Calculations on ZnSnO3 (zinc metastannate) (No. 161) (under biaxial strain of +3% in the (0001) plane, other dimensions fixed) with PET-OMAD-S (machine-learned potential) yield an elastic strain energy of 26.28 meV per atom and a mean biaxial stress (tension positive) of 11.65 GPa.
In the lab, unstrained MnSe2 (cubic, Pa-3) shows an ordered moment of 5 μB (for Mn, 4.2 K). With PBE, we obtain for MnSe2 (manganese diselenide) (No. 227) (at the lattice parameters of MnS2) a C44 of 25.49 GPa and a largest atomic spin magnetic moment of 2.612 Bohr magnetons.
With PBEsol, we obtain for potassium lithium manganese oxide (KLiMn2O4) (No. 25) a largest atomic spin magnetic moment of 3.598 Bohr magnetons.
In the lab, Ge (P63/mmc) shows a highest zone-centre phonon of 299 cm⁻¹ (4-layer polytype, powder, Raman). With MACE-MPA-0+D3(BJ) (machine-learned potential), we obtain for hexagonal-diamond Ge (P63/mmc) (remark: without LO-TO splitting) a maximum zone-center phonon frequency (no LO-TO splitting) of 285 1/cm.
With optB88-vdW, we obtain for Hf2ZrSi3N8 (No. 1) a m_e* of 1.08 mₑ.
Calculations on InGaAsP (No. 25) with HSE06 yield a calculated smallest direct gap of 0.885 eV.
Calculations on B4PAs2Sb (Pmm2) with PET-OMAD-S (machine-learned potential) yield a shear modulus (VRH average) of 100.5 GPa, an E_Hill of 240.9 GPa, a polycrystalline Poisson's ratio ν (Hill average) of 0.198, an empirical Vickers hardness estimate of 15.18 GPa, a polycrystalline longitudinal elastic wave velocity v_l of 7.219 km/s and a polycrystalline transverse sound velocity of 4.428 km/s.
Calculations on Al3B5N4P4 (Cm) with PET-MAD-S 1.6 (machine-learned potential) yield a cell volume per atom of 11.9 A^3/atom.
Measurements on BaTiO3 (Amm2) find a highest zone-centre phonon of 532 cm⁻¹ (Raman scattering). With PBEsol, we obtain for orthorhombic perovskite barium titanate (remark: without LO-TO splitting) a maximum zone-center phonon frequency (no LO-TO splitting) of 513 1/cm.
Calculations on Cd3H4O5 (No. 164) with HSE06@PBE yield a calculated smallest direct gap of 2.268 eV.
Calculations on MoVS2Se2 (No. 187) with r2SCAN+rVV10 yield a net magnetization of 0.17 μ_B/atom.
With vdW-DF2, we obtain for magnesium cadmium oxide (MgCd3O4) (No. 215) a m_e* of 0.13 mₑ.